{"formula": "ordered Mg0.25Cd0.75Se0.25Te0.75", "sg": "Amm2", "xc": "DFT (r2SCAN)", "hole effective mass mh* harmonically averaged over directions [m_e]": 0.285}
{"formula": "AuVS2", "sg": "R-3m", "case": "at a pressure of 20 GPa", "xc": "DFT (r2SCAN)", "unit cell dimension a [Å]": 3.009, "lattice constant c [Å]": 22.41, "mass density [g/cm^3]": 8.846, "average nearest-neighbor distance ⟨dNN⟩ [Å]": 2.269, "shortest V–X distance (X in the first shell) [Å]": 2.264, "maximum distance from V to its first-shell neighbors [Å]": 2.264}
{"formula": "LaCuAg3Si2", "sg": "Amm2", "case": "(001)-plane biaxial strain: -1.5%", "xc": "DFT (r2SCAN)", "mean atomic volume [A^3/atom]": 18}
{"formula": "TiTaCo4Ag2", "sg": "P-4m2", "xc": "DFT-LDA", "magnetic moment per atom [Bohr magnetons per atom]": 0.1}
{"formula": "Ni3Co2", "sg": "C2/c", "xc": "DFT (r2SCAN)", "magnetic moment per atom [Bohr magnetons per atom]": 1.2}
{"formula": "NaHgPbSb", "sg": "F-43m", "xc": "MACE-MPA-0 (machine-learned potential)", "lowest optical phonon frequency at Γ (imaginary shown as negative) [cm^-1]": 50.19}
{"formula": "InAl5P6", "sg": "C222", "xc": "r2SCAN+D3(BJ)", "remark": "doubtful", "average electron effective mass [m_e]": 0.34}
{"formula": "PtP", "sg": "R-3m", "case": "(0001)-plane biaxial strain: -3%", "xc": "DFT (r2SCAN)", "mean atomic volume [A^3/atom]": 17}
{"formula": "C12H16NiO2S8", "sg": "P-1", "case": "at 2 GPa", "xc": "vdW-DF3-opt2", "remark": "doubtful", "average electron effective mass [m_e]": 2.00}
{"formula": "C2H6Br5SeTa", "sg": "Cmc21", "case": "at 2 GPa", "xc": "RS-DDH", "calculated smallest valence-to-conduction band gap at the same k-point [eV]": 3.385}
{"formula": "C6H6AlIO2", "sg": "P-1", "case": "at 2 GPa", "xc": "rVV10", "mean atomic volume [A^3/atom]": 11}
{"formula": "1T-tin diselenide", "sg": "P-3m1", "case": "(10-10)-plane biaxial strain: -0.75%", "xc": "r2SCAN+D3(BJ)", "mean atomic volume [A^3/atom]": 26, "experiment": "unstrained SnSe2 (P-3m1): volume 25.74 Å³/atom (diffraction)"}
{"formula": "titanium monosulfide", "sg": "P-6m2", "case": "(11-20)-plane biaxial strain: +2.4%", "xc": "PET-OMAD-S (machine-learned potential)", "mean atomic volume [A^3/atom]": 15, "experiment": "unstrained TiS (R-3m): volume 14.86 Å³/atom (diffraction)"}
{"formula": "HgCdSeTe", "sg": "P3m1", "case": "+2.4% uniaxial strain along [1-100]", "xc": "SOGGA", "calculated band-gap energy [eV]": 0.0}
{"formula": "CdCo3V4O12", "sg": "Im-3", "xc": "DFT (r2SCAN)", "formation energy from the elements [eV per atom]": -2.0}
{"formula": "Pd7PbP2", "sg": "I4/mmm", "xc": "PET-OMat-S (machine-learned potential)", "VRH shear modulus G [GPa]": 37.66, "E_Hill [GPa]": 103.4, "ν (Hill average)": 0.372, "longitudinal acoustic velocity (polycrystalline average) [km s⁻¹]": 4.229, "transverse sound velocity vt of the polycrystalline aggregate [km s⁻¹]": 1.908, "θD from elastic constants [K]": 252.8}
{"formula": "Ir4CoAl5", "sg": "P4/mmm", "xc": "SevenNet-0 (machine-learned potential)", "lowest optical phonon frequency at Γ (imaginary shown as negative) [cm^-1]": 42.89}
{"formula": "RbNaRuF6", "sg": "P312", "xc": "DFT (r2SCAN)", "remark": "without LO-TO splitting", "highest Γ-point phonon frequency [cm^-1]": 592}
{"formula": "GaBSbAs", "sg": "Pmm2", "xc": "DFT-LDA", "density of states N(E) averaged over approximately EF ± 0.2 eV [states/eV per atom]": 0.048}
{"formula": "Fe7InCN", "sg": "P42/mmc", "xc": "DFT (PBEsol)", "formation energy from the elements [eV per atom]": 0.0}
{"formula": "Fe2CoNiB4", "sg": "Amm2", "xc": "DFT (PBEsol)", "mean atomic volume [A^3/atom]": 8}
{"formula": "MgPb3Sn2Se6", "sg": "P3m1", "xc": "DFT (PBEsol)", "lowest optical phonon frequency at Γ (imaginary shown as negative) [cm^-1]": 31.41}
{"formula": "CaIrO3-type magnesium metagermanate", "case": "(100)-plane biaxial strain: +1%", "xc": "PET-OMAD-S (machine-learned potential)", "mean atomic volume [A^3/atom]": 9, "experiment": "unstrained MgGeO3 (C2/c): volume 10.88 Å³/atom (293 K, diffraction)"}
{"formula": "rorisite (CaFCl)", "case": "(001)-plane biaxial strain: +1.2%", "xc": "DD-r2SCANH", "calculated band-gap energy [eV]": 9.2}
{"formula": "GaSc2N3", "sg": "Cmcm", "case": "biaxially strained by +3% in the (100) plane, cell otherwise fixed", "xc": "DFT (r2SCAN)", "average nearest-neighbor distance ⟨dNN⟩ [Å]": 2.060, "shortest Ga–X distance (X in the first shell) [Å]": 1.954, "maximum distance from Ga to its first-shell neighbors [Å]": 2.321}
{"formula": "CaSbAsO6", "sg": "P-31m", "case": "on the lattice of SrSbAsO6", "xc": "hybrid DFT (HSE06)", "calculated smallest valence-to-conduction band gap at the same k-point [eV]": 4.577}
{"formula": "RbICl6", "sg": "R-3m", "xc": "hybrid DFT (HSE06)", "strong-absorption edge at α = 10 × 10⁴ cm⁻¹ [eV]": 2.602, "R(589 nm) [%]": 20.01, "index of refraction at 589 nm": 2.619, "extinction coefficient k at 589 nm": 0.000, "index of refraction at 193 nm": 0.093, "extinction coefficient k at 193 nm": 0.833}
{"formula": "RbPdF6", "sg": "R-3m", "xc": "DFT (r2SCAN)", "density of states N(E) averaged over approximately EF ± 0.2 eV [states/eV per atom]": 1.301}
{"formula": "YScCu2Te4", "sg": "P2/m", "xc": "evGW@r2SCAN", "strong-absorption edge at α = 10 × 10⁴ cm⁻¹ [eV]": 2.193, "R(589 nm) [%]": 36.23, "index of refraction at 589 nm": 4.011, "extinction coefficient k at 589 nm": 0.227, "index of refraction at 193 nm": 1.964, "extinction coefficient k at 193 nm": 1.703}
{"formula": "Hf2RuPdP2", "sg": "P-4m2", "xc": "DFT (PBEsol)", "hole effective mass mh* harmonically averaged over directions [m_e]": 0.614, "VRH shear modulus G [GPa]": 52.91, "E_Hill [GPa]": 143.9, "C11 [GPa]": 257.6, "C12 [GPa]": 115.8}
{"formula": "PtCo3Ni", "sg": "R3m", "case": "+1.5% [010] uniaxial strain", "xc": "HSEsol", "mean atomic volume [A^3/atom]": 12}
{"formula": "NdPd2Sn2", "sg": "I4/mmm", "case": "-1% [100] uniaxial strain", "xc": "HLE17", "magnetic moment per atom [Bohr magnetons per atom]": 0.9}